Simulation summary

| formula | symmetry | system | observed | theory | computed band gap Eg [eV] |
|---|---|---|---|---|---|
| CsSrF3 | Pm-3m | on the lattice of CsHgF3 | - | PBE+D4 | 6.7 |
| CuAgZr4 | #12 | under biaxial strain of +1.5% in the (010) plane | - | DFT-PBEsol | 0.0 |
| ZrBaTe6 | #38 | under biaxial strain of +3% in the (001) plane | - | PBE+D3(BJ) | 0.0 |
| matlockite (PbFCl) | - | (100) biaxial strain, ε∥ = -3%, ε⊥ = 0 | unstrained PbFCl (P4/nmm): optical gap 4.59 eV (single crystal, transmission edge) | HSE06@PBE | 4.4 |
| Cu3K3As2 | #166 | under biaxial strain of -3% in the (0001) plane | - | DFT (LDA) | 0.9 |
| ordered W0.5Mo0.5S2 | - | 2D slab | - | SCAN | 1.9 |
| CsCl-type TlI | Pm-3m | - | TlI (Cmcm): band gap 2.8 eV | DFT-HSE06 | 2.1 |
| ordered Pb3CdS1.5Se2.5 | #6 | - | - | HSE06@PBE | 0.9 |